Simulation summary

PBEsol run on NiAs-type MgTe finished: V/N = 25.8 Å3/atom; vs expt.: MgTe (P63mc): volume = 32.42 Å³/atom (diffraction)
HSE06 run on tiemannite (HgSe), (110)-plane biaxial strain: +2%, cell clamped out of plane finished: mean in-plane stress σ_∥ (positive = tensile) = 2.080 GPa